Simulation summary

With DFT (PBEsol), we obtain for Cd2ZnWO6 (P21/c) a volume per atom of 11.5 Å3/atom.

With rev-vdW-DF2, we obtain for Sn3TiS7Te (P3m1, no. 156) a volume per atom of 23.1 Å3/atom.

Calculations on Zr6CSb (R-3) with MACE-MPA-0 (machine-learned potential) yield a volume per atom of 20.5 Å3/atom.

As measured, NiGe (Pnma) has a volume of 13.40 Å³/atom (diffraction). Calculations on nickel germanide (NiGe) (C2/m, no. 12) with r2SCAN meta-GGA yield a volume per atom of 13.5 Å3/atom.

Calculations on the Hf-Ta-Fe compound Hf3TaFe4 (P4/mmm, no. 123) with SevenNet-l3i5 (machine-learned potential) yield a volume per atom of 15.1 Å3/atom.

Calculations on Xe (P6_3/mmc, no. 194) with r²SCAN+D3(BJ) yield a volume per atom of 61.3 Å3/atom.

With DFT (PBEsol), we obtain for magnesium tin sulfide (MgSnS2) (P4/nmm, no. 129) a volume per atom of 21.3 Å3/atom.

Calculations on TiSn2S3Te3 (P3m1, no. 156) with r²SCAN+rVV10 (remark: doubtful: two programs disagree under rev-vdW-DF2) yield a volume per atom of 26.4 Å3/atom.